rhombohedral LiSnS2(10-10) surface [R-3m], slab thickness = 5.4 Å by WC → electronic density of states near the Fermi level (within about 0.2 eV) 0.126 states/eV per atom
FeRuAg2O8 [I-4] by DFT (PBEsol) → electronic density of states near the Fermi level (within about 0.4 eV) 0.337 states/eV per atom, spin polarization near EF 29.26 %, largest local spin magnetic moment μ_spin 0.792 μB
BaMnFeP2, (100)-cut slab, ca. 8 Å thick by hybrid DFT (HSE06) → electronic density of states near the Fermi level (within about 0.2 eV) 0.400 states/eV per atom, spin polarization near EF 30.74 %, largest local spin magnetic moment μ_spin 3.597 μB
rhombohedral ordered In0.8Ga0.2N [R3m], neutral vacant nitrogen site (site 1 of 5), cell size N_atoms = 30 by DFT (r2SCAN) → average outward displacement of the defect's nearest neighbors -0.078 Å, largest displacement magnitude among host-lattice atoms 0.091 Å
monoclinic La6PS5(010) surface [C2/m], slab thickness = 18.6 Å by DFT (PBEsol) → calculated band gap 0.00 eV
tetragonal Pt4PdZn5(110) surface [P4/mmm], slab thickness = 8.0 Å by DFT (PBEsol) (remark: doubtful) → electronic density of states near the Fermi level (within about 0.2 eV) 0.420 states/eV per atom
rhombohedral In3Ga4PAs6 [R3m] by DFT (PBEsol) (remark: doubtful: it relaxed to a cell whose proportions differ from the given one's by over 8%) → calculated E_LUMO − E_HOMO 0.000 eV
beta-Y2Si2O7 [C2/m] by hybrid DFT (HSE06) → lattice parameter along the a axis 6.863 Å, lattice parameter b 8.997 Å, c-axis lattice parameter 4.737 Å; vs experiment: a = 6.9, b = 8.98, c = 4.72 Å (on the paper's own axes)
tetragonal Sc4TiIn5(110) surface [P4/mmm], slab thickness = 6.6 Å by DFT (PBEsol) → electronic density of states near the Fermi level (within about 0.2 eV) 1.126 states/eV per atom, spin polarization near EF -5.68 %, largest local spin magnetic moment μ_spin 0.855 μB
monoclinic AsS2 [P21] by r²SCAN+rVV10 → lattice parameter along the a axis 7.160 Å, lattice parameter b 10.02 Å, c-axis lattice parameter 7.919 Å, lattice parameter β (conventional cell) 106.2 °; vs experiment: a = 7.916, b = 9.937, c = 7.118 Å (on the paper's own axes)
Mg2SeTe [R-3m], (11-20) surface, 6.0 Å film by DFT (PBEsol) → surface energy 0.77 J m-2
monoclinic Ti3NiGe2Si2 [Pm], molybdenum substitutional on titanium (6-fold site), substituted fraction x = 1/12 by DFT (r2SCAN) → energy of substitution 0.76 eV
Pt5Se7Te3 [P3m1] by r²SCAN+D3(BJ) → electronic density of states near the Fermi level (within about 0.4 eV) 0.298 states/eV per atom
triclinic Pd2Cd [P-1] by DFT (r2SCAN) → lattice parameter along the a axis 4.176 Å, lattice parameter b 4.750 Å, c-axis lattice parameter 5.597 Å, mass density 11.08 g/cc, mean nearest-neighbour distance 2.766 Å, average distance between Cd and its 12 nearest neighbours 2.860 Å
Ba3Ag2Sn2, (001)-cut slab, ~8 Å thick, indexed on the ordered crystal's axes, outermost Sn replaced by Pb by hybrid DFT (HSE06) → electronic density of states near the Fermi level (within about 0.2 eV) 0.721 states/eV per atom
wurtzite-derived Mg2SbN3(110) surface, slab thickness = 15.4 Å by hybrid DFT (HSE06) → CBM depth below vacuum 3.72 eV
monoclinic Cs2KCdF6 [C2/m], neutral oxygen in an interstitial position, cell size N_atoms = 30 by DFT (PBEsol) → largest displacement magnitude among host-lattice atoms 1.255 Å
tetragonal Ni3Si(100) surface [I4/mmm], slab thickness = 3.5 Å by DFT (r2SCAN) → electronic density of states near the Fermi level (within about 0.2 eV) 0.861 states/eV per atom
hexagonal Ta2IrAl3(10-10) surface [P63/mmc], slab thickness = 13.3 Å by HSEsol+SOC (remark: doubtful: it includes the strain energy of another functional's geometry) → surface energy 2.16 J m-2
orthorhombic Al3PAs2 [Cmc21] by SevenNet-0 (machine-learned potential) → elastic-constant Debye temperature TD 390.6 K
monoclinic ordered Ga0.5Al0.5As0.25Sb0.75(010) surface [Cm], slab thickness = 6.4 Å by DFT (r2SCAN) → valence band maximum below the vacuum level 5.08 eV
trigonal Sc3Sb2S [P-3m1], neutral vacant antimony site, vs. pure elements, 24 atoms/cell by DFT (PBEsol) → formation enthalpy 2.73 eV
orthorhombic VCr2AlB4 [Pmmm], neutral vacant aluminum site, vs. pure elements, 32 atoms/cell by DFT (PBEsol) → formation enthalpy 3.36 eV
monoclinic BaSn2Te3(100) surface [C2/c], slab thickness = 14.0 Å by TM → valence band maximum below the vacuum level 5.33 eV
LaRhC2 [P41], Pd substituting for Rh, 1 in 8 by optB86b-vdW (remark: doubtful: it includes the strain energy of another functional's geometry) → energy of substitution 0.47 eV
rhombohedral NaYTl2Cl6 [R-3] by r²SCAN+SOC → calculated Eg^dir 4.427 eV
cubic ZrPtIn [F-43m], cobalt substitutional on platinum, substituted fraction x = 1/8 by DFT (PBEsol) → energy of substitution 1.79 eV
hexagonal Mg3Y3CuGe2 [P-62m] by MS-PBEl → calculated band gap 0.00 eV
hexagonal La3MnGa3Ge2(10-10) surface [P-62m], slab thickness = 18.7 Å by hybrid DFT (HSE06) (remark: not the ground state) → net spin moment 0.43 μB/atom
tetragonal Pd3Al [P4/mbm] by DFT (r2SCAN) → lattice parameter along the a axis 5.364 Å, c-axis lattice parameter 4.053 Å
monoclinic ordered Sb2S1.5Te1.5 [P2/m], two-dimensional crystal, 3-layer by rVV10 (remark: doubtful) → energy of cleavage 0.39 J m-2
NaAcPb2S4 [I4/mmm], (100) surface, 8.9 Å film by hybrid DFT (HSE06) → calculated Eg^dir 1.766 eV